Computed values

Calculations on Ag2ZnSnS4 in I-42m with HSE (remark: without LO-TO splitting) yield a maximum zone-center phonon frequency (no LO-TO splitting) of 344 cm^-1.

With DD-RSH-CAM+SOC, we obtain for Mg4ZnS5 in R3m (on the lattice of Mg4ZnSe5) a computed minimum vertical band gap of 4.121 eV.

Calculations on Sr$_{2}$Ag$_{4}$AlPbGe$_{2}$ in C2, no. 5 with AM05 yield a density of electronic states g(E) within roughly 0.4 eV on either side of the Fermi level of 0.356 states/eV per atom.

Calculations on CaAg$_{2}$Sn$_{3}$ in P6/mmm, no. 191 with r²SCAN yield a density of electronic states g(E) within roughly 0.2 eV on either side of the Fermi level of 0.398 states/eV per atom, a C11 of 56.10 GPa, a C12 of 56.55 GPa, a C13 of 40.61 GPa, a C33 of 123.0 GPa and a C44 of 2.60 GPa.

Calculations on MgCu2GeTe4 in I-42m (+4.5% biaxial strain in the (001) plane, other dimensions held) with B1WC yield a computed minimum vertical band gap of 0.654 eV.

Calculations on LaCu$_{4}$In in F-43m, no. 216 with HSE yield an atomic volume of 17 A^3/atom.

With SevenNet-l3i5 (machine-learned potential), we obtain for MgTe in R3m an atomic volume of 35 A^3/atom. Measurements on MgTe (P63mc) find a volume of 33.00 Å³/atom (diffraction).

Calculations on AlGa$_{3}$Te$_{6}$ in P1, no. 1 with PET-OMAD-S (machine-learned potential) yield a softest optical mode frequency at q = 0 (negative if unstable) of 36.70 cm^-1.

Calculations on SrSe in P6$_{3}$/mmc, no. 194 with r²SCAN yield a C33 of 101.7 GPa, a C44 of 28.37 GPa, a Poisson's ratio ν$_{H}$ in the Hill approximation of 0.241, a longitudinal sound speed in the polycrystalline material of 4.273 km s⁻¹, a polycrystalline transverse sound velocity of 2.497 km s⁻¹ and an elastic Debye temperature θ$_{D}$ of 261.5 K.

Calculations on FePt2Zn in P4/mmm with RPA@PBEsol (remark: doubtful: it includes the strain energy of another functional's geometry) yield an enthalpy of formation of -0.5 eV per atom.

With SG4, we obtain for Sc7GaN8 in P4/mmm an atomic volume of 11 A^3/atom.

Calculations on In$_{5}$PBi$_{2}$Sb$_{2}$ in R3m, no. 160 with r2SCAN+rVV10+SOC (remark: doubtful: it includes the strain energy of another functional's geometry) yield an enthalpy of formation of -0.1 eV per atom.

With PBEsol+DMFT, we obtain for TiSi3O8 in P-4 (on the lattice of GeSi3O8) a highest long-lived on-site d-electron moment in the paramagnetic (PM) phase of 0.000 μ_B and a max. d-shell μ$_{inst}$ of 1.203 μ_B.

Calculations on MgZn$_{3}$F$_{8}$ in Immm, no. 71 with LDA yield an atomic volume of 11 A^3/atom.

Calculations on IrPt2Zn in P4/mmm with optB88-vdW yield a density of electronic states g(E) within roughly 0.2 eV on either side of the Fermi level of 0.784 states/eV per atom and a Fermi-surface average of v$_{F}$ of 4.493 10⁵ m/s.

With GGA-PBEsol, we obtain for Pb$_{3}$Ge$_{5}$ in Amm2, no. 38 ((010) plane strained biaxially by +0.75%) a density of electronic states g(E) within roughly 0.2 eV on either side of the Fermi level of 0.224 states/eV per atom, a total energy per atom referenced to zero strain of 0.697 meV atom⁻¹ and a mean in-plane stress (negative in compression) of 0.406 GPa.

Calculations on CuNi$_{4}$AlP in P4/mmm, no. 123 with GGA-PBEsol yield an atomic volume of 11 A^3/atom.

Calculations on NiIn2 in P4/mmm with GGA-PBEsol yield a density of electronic states g(E) within roughly 0.2 eV on either side of the Fermi level of 0.507 states/eV per atom, a Fermi-surface average of v$_{F}$ of 7.271 10⁵ m/s, a Voigt–Reuss–Hill shear modulus of 41.80 GPa, a Young's modulus E in the Hill approximation of 109.1 GPa, a C11 of 159.1 GPa and a C12 of 42.16 GPa.

Calculations on Sc$_{4}$O in Pm-3m, no. 221 with GGA-PBEsol yield an atomic volume of 18 A^3/atom.

Calculations on RhPt2 in Immm with optB86b-vdW yield a density of electronic states g(E) within roughly 0.2 eV on either side of the Fermi level of 1.945 states/eV per atom and a Fermi-surface average of v$_{F}$ of 3.505 10⁵ m/s.

With HSE, we obtain for Zr$_{4}$Co$_{4}$ZnAg in C2/m, no. 12 (remark: doubtful: the cells may be in different spin or electronic states, so their differences needn't come from the stated change) an atomic volume of 16 A^3/atom.

Calculations on FeV in Pm-3m, no. 221 (-3% (001) biaxial strain, out-of-plane dimension fixed) with GGA-PBEsol yield a softest optical mode frequency at q = 0 (negative if unstable) of 236.0 cm^-1.

Calculations on ScZrP$_{2}$ in R-3m, no. 166 with GGA-PBEsol yield a softest optical mode frequency at q = 0 (negative if unstable) of 181.1 cm^-1, a phonon contribution to the basal-plane electrical resistivity at 300 K of 17.75 μΩ-cm, a c-axis electron-phonon resistivity at 300 K of 18.78 μΩ-cm, an electron-phonon coupling constant λ of 0.367 and a mean free path of electrons at 300 K of 7.291 nm.

Calculations on HgCN$_{2}$ in P2$_{1}$/c, no. 14 (-2.4% strain applied along the [001] axis) with r2SCAN+rVV10 yield a total energy per atom referenced to zero strain of 0.652 meV atom⁻¹ and a longitudinal stress in uniaxial tension (+) or compression (−) of -0.579 GPa.

Calculations on Hg3MgS2Se2 in Cmm2 with PET-OMAD-S (machine-learned potential) yield a Voigt–Reuss–Hill shear modulus of 14.19 GPa, a Young's modulus E in the Hill approximation of 39.07 GPa, a Poisson's ratio ν$_{H}$ in the Hill approximation of 0.376, a longitudinal sound speed in the polycrystalline material of 3.266 km s⁻¹, a polycrystalline transverse sound velocity of 1.455 km s⁻¹ and an elastic Debye temperature θ$_{D}$ of 164.4 K.

With r2SCAN+SOC, we obtain for InGeTe$_{2}$ in R-3m, no. 166 (-0.5% strain applied along the [1-100] axis) a density of electronic states g(E) within roughly 0.2 eV on either side of the Fermi level of 0.383 states/eV per atom, a Fermi-surface average of v$_{F}$ of 7.618 10⁵ m/s, a total energy per atom referenced to zero strain of 0.101 meV atom⁻¹ and a longitudinal stress in uniaxial tension (+) or compression (−) of -0.252 GPa.

Calculations on RbNaCdO$_{2}$ in C2/m, no. 12 with GGA-PBEsol yield a hole effective mass (harmonic mean over directions) of 1.004 m₀, a Voigt–Reuss–Hill shear modulus of 20.20 GPa, a Young's modulus E in the Hill approximation of 51.35 GPa, a Poisson's ratio ν$_{H}$ in the Hill approximation of 0.271 and a longitudinal sound speed in the polycrystalline material of 3.684 km s⁻¹.

With GGA-PBEsol, we obtain for CuIr$_{3}$ in Cmmm, no. 65 a lattice constant a of 5.313 Å, a unit-cell parameter b of 7.657 Å, a c-axis lattice parameter of 2.670 Å, a crystallographic density D$_{x}$ of 19.57 g/cm3, an average nearest-neighbor distance of 2.657 Å and a min. Cu–1NN distance of 2.657 Å.

With r²SCAN, we obtain for KVI3 in P6_3/mmc (remark: not the ground state) a largest atomic spin magnetic moment of 2.789 μ_B.

Calculations on Sn$_{5}$GeSi$_{4}$C$_{2}$ in Cm, no. 8 ((001) plane strained biaxially by +2%) with GGA-PBEsol yield an atomic volume of 22 A^3/atom.

Calculations on Ba2SrPd6Sn3 in C2/m with r²SCAN yield a density of electronic states g(E) within roughly 0.4 eV on either side of the Fermi level of 0.539 states/eV per atom, a Voigt–Reuss–Hill shear modulus of 24.03 GPa, a Young's modulus E in the Hill approximation of 63.60 GPa, a highest Γ-point phonon frequency of the simulation cell of 190.2 cm^-1, a formation energy referenced to the R-3m phases of BaPd$_{2}$Sn and SrPd$_{2}$Sn of 3.761 meV atom⁻¹ and a Poisson's ratio ν$_{H}$ in the Hill approximation of 0.323.

With GGA-PBEsol, we obtain for Y$_{4}$Se$_{5}$S in P-1, no. 2 a computed bandgap of 1.1 eV.